DFT results

| crystal | space group | method | result | experiment |
|---|---|---|---|---|
| La8P3Se5 | R-3m | r²SCAN+rVV10 | interband ε2 (0.5 eV) 27; interband ε2 (0.75 eV) 9.3; interband ε2 (1 eV) 3.1; interband ε2 (1.25 eV) 1.5; interband ε2 (1.5 eV) 0.97; interband ε2 (2 eV) 1.1 | - |
| LaNiPtZn | R3m | r²SCAN | elastic constant (C11) 147 GPa; elastic constant (C12) 60.5 GPa; elastic constant (C13) 66.3 GPa; elastic constant (C33) 137 GPa; elastic constant (C44) 22.5 GPa; elastic constant (C14) 0.5 GPa | - |
| UOs2 | P63/mmc | r²SCAN | permittivity at 633 nm (ε1) 0.56; permittivity at 633 nm (ε2) 37 | - |
| Ba2SrZn2 | Cmmm | r²SCAN | quadrupole coupling size (Sr) 10.5 MHz; highest NQR line (Sr) 1.75 MHz; field gradient Vzz (Zn) 5.55 ×10²¹ V/m²; field gradient's asymmetry (Zn) 0.39; quadrupole coupling size (Zn) 16.4 MHz; highest NQR line (Zn) 4.78 MHz | - |
| YIr2 | P63/mmc | r²SCAN | field gradient Vzz (Y) -0.03 ×10²¹ V/m² | - |
| C15H13N3 | P-1 | r²SCAN+rVV10 | nearest neighbours (C–H) 1.08 Å; nearest neighbours (C–N) 1.32 Å | - |
| Sr3GeSe4 | Pmm2 | r²SCAN+rVV10 | nearest neighbours (Ge–Se) 2.67 Å; nearest neighbours (Sr–Se) 3.03 Å | - |
| VRh5Al4 | P4/mmm | r²SCAN | bulk modulus 213 GPa | - |
| Ba2Ag3In4Ga | P-4m2 | r²SCAN | interband ε2 (3 eV) 9.3; interband ε2 (5 eV) 4.5 | - |
| SrSnSi | C2/m | r²SCAN | shear modulus 28.8 GPa; Young's modulus 71.1 GPa; Poisson ratio 0.23; density 4.49 g/cm³; hydrostatic bulk modulus 43.9 GPa; universal anisotropy index 0.24 | - |
| Cu2CdGeTe2S2 | Fmm2 | r²SCAN | electrons per atom (filled shells, Cu 3d) 9.8; band centre from the valence band top (filled shells, Cu 3d) -2.21 eV; electrons per atom (filled shells, Cd 4d) 10; band centre from the valence band top (filled shells, Cd 4d) -9.19 eV; electrons per atom (filled shells, Ge 4s) 1.4; band centre from the valence band top (filled shells, Ge 4s) -10.20 eV | - |
| CaBi2GaO6 | R3 | HSE06 | theoretical band gap 0.97 eV | - |
| Tm4(Te4O10)(SO4)4 | P-1 | r²SCAN | volume 14.6 Å³ per atom | volume = 14.35 Å³/atom (100 K, diffraction) |
| ordered CaIn0.5Al0.5 | Fm-3m | r²SCAN | interband ε2 (3 eV) 8.3; interband ε2 (5 eV) 4.9 | - |
| BaHoAgSe3 | Cmcm | r²SCAN+rVV10 | electron mass (along a) 0.37 m_e; electron mass (along b) 0.97 m_e; electron mass (along c) 1.0 m_e | - |
| Am2TiVO6 | C2/m | HSE06 | sizes of the largest moments within atomic spheres (Am) 5.78 μB; sizes of the largest moments within atomic spheres (V) 1.58 μB | - |
| K3MgV2F9 | P-3m1 | r²SCAN+U | nearest neighbours (Mg–F) 1.98 Å; nearest neighbours (V–F) 2.07 Å; nearest neighbours (K–F) 2.88 Å | - |
| BaSr2Np3N8 | R3m | r²SCAN | electrons per atom (filled shells, Ba 5p) 5.9; band centre from the valence band top (filled shells, Ba 5p) -11.99 eV; electrons per atom (filled shells, Np 6d) 1.9; band centre from the valence band top (filled shells, Np 6d) -2.76 eV; electrons per atom (filled shells, Np 5f) 3.8; band centre from the valence band top (filled shells, Np 5f) -1.17 eV | - |
| CsSr(CO3)2 | C2/c | r²SCAN | plasma frequency 0.58 eV; rms Fermi velocity 0.70 ×10⁵ m/s; resistivity times mean free path 110 ×10⁻¹⁶ Ω m²; lowest plasma frequency 0.36 eV; highest plasma frequency 0.71 eV; resistivity times mean free path along best axis 75.8 ×10⁻¹⁶ Ω m² | - |
| CeY3Ru3 | R3m | r²SCAN | states at the Fermi level per eV per atom of its element (Ce 5d) 0.36; states at the Fermi level per eV per atom of its element (Ce 4f) 0.37; states at the Fermi level per eV per atom of its element (Y 4d) 0.43; states at the Fermi level per eV per atom of its element (Ru 4d) 0.30 | - |
| Y3Co7Ni2 | R-3m | r²SCAN | states at the Fermi level per eV per atom of its element (Y 4d) 0.42; states at the Fermi level per eV per atom of its element (Co 3d) 0.94; states at the Fermi level per eV per atom of its element (Ni 3d) 0.67 | - |
| La2CuTiS5 | Cmc2_1 | r²SCAN | electron mass (along a) 1.0 m_e; electron mass (along c) 2.2 m_e; electron mass (along b) 5.7 m_e | - |
| Sr2Au7In2 | C2/m | r²SCAN | states at the Fermi level 0.32 per eV per atom | - |
| Ca8Pt2Ge | Cm | r²SCAN | volume 30.1 Å³ per atom | - |